Calculated properties

| Formula | Space group | System | lab value | Theory | Remark | Result |
|---|---|---|---|---|---|---|
| Mg2CdZnO4 | No. 121 | - | - | HSE06 | - | volume 12.8 Å³/atom |
| Sr7Pb3N2 | Pmna | - | - | r2SCAN | - | formation energy -0.79 eV/atom |
| K3Sc(BO3)2 | No. 58 | - | - | r2SCAN0 | - | volume 13.3 Å³/atom |
| Sr2RuNbO6 | No. 14 | - | - | r2SCAN | - | largest atomic moment 0.63 μB; magnetisation 0.09 T; size of the spin polarisation at Fermi level 100 %; lead of parallel spins over the best other order 27 meV per magnetic atom |
| Mg3HgTe4 | No. 121 | - | - | r2SCAN | - | shear modulus 14 GPa; Young's modulus 36 GPa |
| Zr2N | P-31m | (10-10) surface | - | r2SCAN | - | surface energy 1.98 J/m2 |
| antiperovskite Nd3PbN | Pm-3m | (210) surface | - | r2SCAN | - | work function 2.88 eV |
| Mn5GeSi2 | No. 38 | - | - | r2SCAN, for the best-conducting or the mean polarisation | above a zero of ε1 at 0.81 eV that is too damped to count | energy of the lowest plasmon for the best-conducting or the mean polarisation 19.61 eV |
| Ge3P4 | No. 121 | temperature: 300 | - | r2SCAN | - | lattice thermal conductivity along c at 300 K by the Boltzmann equation in r2SCAN 21.99 W/(m K) |
| Bi3MoO7 | No. 5 | - | - | HSE06 | - | calculated least direct gap 2.09 eV; density 8.48 g/cm³; energy above competing phases 71 meV/atom |
| LaHg2 | No. 191 | - | - | r2SCAN, intrinsic part, bands filled at 300 K | - | spin Hall conductivity in r2SCAN with the spin along its own flow 184 ħ/e S/cm; spin Hall conductivity in r2SCAN 162 ħ/e S/cm |
| ScNi4P2 | P42/mnm | (110) surface, no spin | - | r2SCAN | - | surface energy 1.98 J/m2 |
| ScHfNb2C4 | No. 160 | - | - | r2SCAN | - | volume 11.8 Å³/atom |
| AgZn2GaSe4 | No. 121 | - | - | Boltzmann equation in the hybrid HSE06 | - | share of the lattice thermal conductivity that is tunnelling between modes at 300 K by the Boltzmann equation in HSE06 2.97 %; ratio of the best direction's lattice thermal conductivity to the worst's at 300 K by the Boltzmann equation in HSE06 1.01; lattice thermal conductivity in its worst direction at 300 K by the Boltzmann equation in HSE06 3.61 W/(m K); mean width of the phonons, as a share of their frequency, at 300 K by the Boltzmann equation in HSE06 1.87 %; mean lattice thermal conductivity at 300 K by the Boltzmann equation in HSE06 3.65 W/(m K); mean lattice thermal conductivity in HSE06 at 300 K in grains of 20 nm 1.21 W/(m K) |
| CuMn2O5 | No. 15 | - | - | r2SCAN+U with the gap of HSE06, with independent particles | - | film's extinction coefficient k at 365 nm 0.75; film's refractive index n at 365 nm 3.07 |
| Sc4GeS2 | No. 139 | spin-orbit: if heavy | - | r2SCAN | - | phonon-limited resistivity at 300 K along the best direction in r2SCAN, with any correction for spin-orbit coupling 38.99 μΩ cm; ratio of the highest to the lowest resistivity by direction in r2SCAN, with any correction for spin-orbit coupling 1.06; phonon-limited resistivity at 77 K by Ziman's formula in r2SCAN, with any correction for spin-orbit coupling 5.24 μΩ cm; rise of the phonon-limited resistivity with temperature at 300 K in r2SCAN, with any correction for spin-orbit coupling 0.377 % per K; Drude lifetime of the electrons at 300 K in r2SCAN, with any correction for spin-orbit coupling 11.6 fs; plasma energy in r2SCAN, with any correction for spin-orbit coupling 3.23 eV |
| FeIr5Al6 | Cmmm | - | - | r2SCAN | - | shear modulus 146 GPa; Young's modulus 365 GPa |
| orthorhombic magnesium germanium nitride | No. 33 | - | MgGeN2 (Pna21): band gap = 4.28 eV (film, optical transmittance) | QSGW with the vertex | - | band gap by QSGW with the vertex 5.22 eV; least direct gap by QSGW with the vertex 5.22 eV |
| NbVCr | No. 74 | (211) surface plane | - | r2SCAN | - | surface energy 2.89 J/m2 |
| copper magnesium tin selenide | No. 121 | - | - | HSE06 | - | volume 24.3 Å³/atom |
| Hf3Zr9O4 | No. 155 | - | - | r2SCAN, for the best-conducting or the mean polarisation | above a zero of ε1 at 0.29 eV that is too damped to count | energy of the lowest plasmon for the best-conducting or the mean polarisation 14.94 eV |
| Y2ZrO5 | No. 62 | - | - | G0W0 with spin-orbit coupling | - | calculated band gap 5.21 eV |
| chalcopyrite BeSnAs2 | - | (110) surface plane | - | r2SCAN | - | ionization potential 5.15 eV |
| ZnBe3Se4 | No. 215 | - | - | phonons at Γ and the response to a field (r2SCAN+rVV10) | - | static permittivity, as AMSET was given it 8.0; polar phonon's effective energy 53 meV |
| ZnAlSbTe | Pmn21 | temperature: 600, bands: hse06, carriers: holes, doping: 19 | - | r2SCAN's bands fitted to HSE06's (with spin-orbit coupling) | - | band gap of the bands used, in HSE06 with spin-orbit coupling 1.98 eV |
| tetragonal scheelite BVO | No. 88 | - | BiVO4 (Pbcn): volume = 13.51 Å³/atom (diffraction) | r2SCAN+rVV10 | - | volume 12.6 Å³/atom |
| Sr6HfO8 | No. 225 | - | - | Boltzmann equation in r2SCAN | - | share of the lattice thermal conductivity that is tunnelling between modes at 300 K by the Boltzmann equation in r2SCAN 6.78 %; ratio of the best direction's lattice thermal conductivity to the worst's at 300 K by the Boltzmann equation in r2SCAN 1.00; lattice thermal conductivity in its worst direction at 300 K by the Boltzmann equation in r2SCAN 4.83 W/(m K); mean width of the phonons, as a share of their frequency, at 300 K by the Boltzmann equation in r2SCAN 2.75 %; mean lattice thermal conductivity in r2SCAN at 300 K 4.83 W/(m K) |
| Li6TlIn3 | No. 11 | - | - | r2SCAN | - | root-mean-square Fermi velocity 7.65 10⁵ m/s; plasma frequency along a 4.43 eV; plasma frequency along b 5.18 eV; plasma frequency along c 4.14 eV |
| MgAl2SiN4 | Pmn21 | - | - | the Bethe-Salpeter equation for an X-ray absorption spectrum (on r2SCAN's bands) | at one of N's 3 sites | cross-section at the first peak of the N K edge by the Bethe-Salpeter equation 3.22 Mb |
| LiNbO3-type lithium tantalate | - | - | formation enthalpy = -1416 kJ/mol (rhombohedral, powder, 298 K, oxide melt solution calorimetry with thermochemical cycle) | r2SCAN+D4 | - | formation energy -2.99 eV/atom |
| MgZn3S4 | No. 215 | - | - | derived from AMSET without the carriers' screening of phonons (r2SCAN's bands fitted to HSE06's, with spin-orbit coupling), and from the phonons' Boltzmann equation (r2SCAN+rVV10) | - | peak figure of merit with electrons at 600 K for the lattice scaled from 300 K 0.0211 |
| NaGaW2O8 | No. 15 | temperature: 900, bands: hse06, carriers: electrons, doping: 19 | - | AMSET without the carriers' screening of phonons (r2SCAN's bands fitted to HSE06's, with spin-orbit coupling) | - | Seebeck coefficient with 10¹⁹ electrons per cm³ at 900 K by AMSET -559 μV/K; peak power factor with electrons at 900 K by AMSET 1.6 μW/(cm K²); peak power factor with electrons at 900 K by AMSET along the best axis 2.9 μW/(cm K²); ratio of the best axis's peak power factor with electrons at 900 K by AMSET to the worst axis's at that doping 4.2; peak figure of merit with electrons at 900 K for an assumed lattice 0.14 |